DFT results

| Crystal | Symmetry | System | Theory | Remark | Result | measured |
|---|---|---|---|---|---|---|
| LiH3O2 | C2/m | - | r2SCAN+D4 | - | theoretical smallest direct gap 5.797 eV | - |
| CoRh₃As₄P₄ | P1 | - | HSE06 | - | theoretical smallest direct gap 0.895 eV | - |
| Ag₅Se₂Cl | C2/m | +0.8% isotropic strain within the (001) plane | PBEsol | doubtful: it relaxed to a cell whose proportions differ from the given one's by over 8% | theoretical smallest direct gap 1.019 eV | - |
| Pb₇SnS₆Se₂ | P2/m | - | HSE06 | - | theoretical smallest direct gap 0.543 eV | - |
| C₁₈H₁₂N₄ | P1̄ | - | DD-r2SCANH | - | theoretical smallest direct gap 3.246 eV | - |
| C₁₆H₆S₆ | C2/c | - | HSE06+D3(BJ) | - | theoretical smallest direct gap 2.426 eV; hole mass (harmonic mean over directions) 1.293 m_e | - |
| Ca₂AsH | P4/nmm | at the lattice parameters of Ca₂SbH | rSCAN | - | theoretical smallest direct gap 1.943 eV | - |
| beta-BBO | - | under uniaxial strain of +2% in the [0001] direction | rev-vdW-DF2 | - | theoretical smallest direct gap 4.883 eV | - |
| SrTlO₆I | P312 | under uniaxial strain of -2% in the [11̄00] direction | DD-r2SCANH | - | theoretical smallest direct gap 4.659 eV | - |
| Zn₃HgS₂Se₂ | R3m | - | GW (G₀W₀@r2SCAN) | - | theoretical smallest direct gap 1.724 eV | - |
| chalcopyrite cadmium silicon arsenide | - | under uniaxial strain of -2% in the [001] direction | HSE06 | - | theoretical smallest direct gap 1.469 eV; hole mass (harmonic mean over directions) 0.178 m_e; energy relative to the unstrained cell 1.639 meV/atom; uniaxial stress, positive in tension -1.004 GPa | unstrained CdSiAs2 (chalcopyrite, I-42d): band gap 1.55 eV (298 K, direct) |
| calcium orthostannate | I4/mmm | - | evGW0@r2SCAN | - | theoretical smallest direct gap 5.668 eV | Ca2SnO4 (Pbam): band gap 5.05 eV |
| In₆MoO₁₂ | R3̄ | - | PBEsol | - | theoretical smallest direct gap 2.193 eV | - |
| barium tungstate | I4₁/amd | - | evGW0@PBEsol | - | theoretical smallest direct gap 7.459 eV | - |
| Na₂TlPS₄ | I4̄2m | - | DSH | - | theoretical smallest direct gap 4.513 eV | - |
| HgZn7S7Se | P3m1 | - | B3PW91 | - | theoretical smallest direct gap 1.538 eV; median energy of the optical transitions 7.325 eV | - |
| CH4N2Te | Pnma | - | evGW0@r2SCAN | - | theoretical smallest direct gap 5.125 eV | - |
| GaAl₄PAs₄ | R3m | - | DD-RSH-CAM | - | theoretical smallest direct gap 2.452 eV | - |
| TaNbI₆Br₂ | C2 | under uniaxial strain of +1.5% in the [010] direction | HSE06+D3 | - | theoretical smallest direct gap 1.136 eV; energy relative to the unstrained cell 1.515 meV/atom; uniaxial stress, positive in tension 0.932 GPa | - |
| La₂Mo₄O₁₅ | P2₁/c | -0.5% isotropic strain within the (001) plane | SOGGA | - | theoretical smallest direct gap 3.294 eV | - |
| MgAl2SnO6 | P-3m1 | - | HSE06+D3 | - | theoretical smallest direct gap 1.652 eV; median energy of the optical transitions 12.75 eV | - |
| FrAgSnCl2F4 | C2 | - | r2SCAN | - | theoretical smallest direct gap 3.054 eV | - |
| alpha-carbon tetrafluoride | - | - | B3LYP | - | theoretical smallest direct gap 11.92 eV | - |
| SnP₂O₆F₂ | P3̄ | - | r2SCAN+D3(BJ) | - | theoretical smallest direct gap 5.664 eV | - |
| orthorhombic-I zirconia | - | [010], [001] shear strain component = +4.5% | HSE06 | - | theoretical smallest direct gap 5.505 eV | unstrained ZrO2 (monoclinic, P21/c): smallest direct gap 5.3 eV (electron energy loss spectroscopy) |
| K2NiF4-type Ba₂ZrO₄ | - | under uniaxial strain of +1% in the [001] direction | LDA | - | theoretical smallest direct gap 3.245 eV | - |
| CuCd₂GaS₄ | Pmn2₁ | - | HSE06 | - | theoretical smallest direct gap 1.980 eV; median energy of the optical transitions 6.916 eV | - |
| YAgTe₂ | P3̄m1 | - | HSE06 | - | theoretical smallest direct gap 1.692 eV | - |
| NaMgAsO4 | I-4 | - | TM | - | theoretical smallest direct gap 4.129 eV | - |
| AlIn₂Se₃ | P1 | under uniaxial strain of +3.6% in the [010] direction | sX-LDA | - | theoretical smallest direct gap 1.142 eV | - |
| ZrPtS4 | P2/m | -1% uniaxial strain along [001] | GW (G₀W₀@HSE06) | - | theoretical smallest direct gap 2.132 eV | - |
| LiAl₂TaO₆ | R3̄ | - | r2SCAN | - | theoretical smallest direct gap 4.920 eV | - |